Calculated properties

Task: estimate the HSE06 result for Sc$_{4}$HfZrN$_{4}$ (space group C2/m, No. 12).
Answer: V/N 14.0 Å^3/atom

Task: estimate the rVV10 result for Ba$_{2}$ZrSnO$_{6}$ (space group Fm$\bar{3}$m, No. 225).
Answer: V/N 14.9 Å^3/atom

Task: estimate the r2SCAN result for TaPt$_{2}$ (space group Immm, No. 71) (at p = 3 GPa).
Answer: V/N 15.6 Å^3/atom
Experimentally, TaPt2 (Cmcm) at ambient pressure has a volume of 15.90 Å³/atom (diffraction).

Q: What does PET-OMAD-S (machine-learned potential) give for BaGa$_{2}$Te$_{4}$ (space group P4/nbm, No. 125)?
A: The V/N is 33.5 Å^3/atom.

Q: What does AM05 give for NaAg$_{3}$HfS$_{4}$ (space group P$\bar{4}$3m, No. 215)?
A: The V/N is 24.6 Å^3/atom.

Q: What does LDA give for InAl2 (space group R-3m)?
A: The V/N is 22.2 Å^3/atom.

Q: What does HSE06+D3 give for Ba4Cl3FAt4 (space group I-42m)?
A: The V/N is 35.4 Å^3/atom.

Task: estimate the r2SCAN result for RbNaBe$_{2}$P$_{2}$ (space group P4mm, No. 99).
Answer: V/N 19.9 Å^3/atom

Q: What does r2SCAN give for Cu$_{2}$ZnPbS$_{2}$Se$_{2}$ (space group Fmm2, No. 42)?
A: The V/N is 22.2 Å^3/atom.

Task: estimate the r2SCAN result for ZrGaTl2 (space group I4/mmm).
Answer: V/N 21.9 Å^3/atom

Q: What does PBEsol give for Na3HF2 (space group Immm) (-1.6% uniaxial strain along [001])?
A: The V/N is 12.7 Å^3/atom.

Q: What does PBEsol give for SnGeSi (space group Imm2, No. 44)?
A: The V/N is 19.9 Å^3/atom.

Q: What does r2SCAN+SOC give for YHfIn$_{2}$ (space group P4/mmm, No. 123)?
A: The V/N is 23.9 Å^3/atom.

Task: estimate the HSE06 result for MoRu$_{3}$ (space group Pm$\bar{3}$m, No. 221).
Answer: V/N 13.7 Å^3/atom

Q: What does PBEsol give for BaB$_{2}$HfO$_{6}$ (space group R$\bar{3}$, No. 148)?
A: The V/N is 12.9 Å^3/atom.
Measurements on BaB2HfO6 (R3c) find a volume of 13.00 Å³/atom (295 K, diffraction).

Task: estimate the r2SCAN result for Zr$_{2}$NbVN$_{4}$ (space group P3m1, No. 156).
Answer: V/N 10.8 Å^3/atom

Q: What does SCAN give for Co$_{2}$ZnGe$_{2}$ (space group P$\bar{3}$m1, No. 164)?
A: The V/N is 13.1 Å^3/atom.

Task: estimate the WC result for ordered Mg$_{0.5}$Zn$_{0.5}$O (space group R3m, No. 160) (at p = 2.5 GPa).
Answer: V/N 11.8 Å^3/atom

Task: estimate the MACE-MPA-0+D3(BJ) (machine-learned potential) result for GeBiTe$_{3}$ (space group P$\bar{3}$1m, No. 162).
Answer: V/N 32.4 Å^3/atom

Q: What does LDA+U give for Cu$_{6}$TaVSe$_{8}$ (space group P$\bar{4}$m2, No. 115)?
A: The V/N is 20.8 Å^3/atom.

Task: estimate the r2SCAN result for AlB$_{3}$P$_{2}$As$_{2}$ (space group Cmm2, No. 35).
Answer: V/N 14.9 Å^3/atom

Task: estimate the LDA result for P (space group Amm2) (+2% biaxial strain in the (001) plane).
Answer: V/N 19.4 Å^3/atom
Experiment gives unstrained P (Cmce) a volume of 19.03 Å³/atom (293 K, diffraction).

Task: estimate the PET-OMAD-S (machine-learned potential) result for ScAgTiS$_{4}$ (space group Imma, No. 74).
Answer: V/N 19.9 Å^3/atom

Q: What does PBEsol give for MgRh2In (space group Fm-3m)?
A: The V/N is 15.4 Å^3/atom.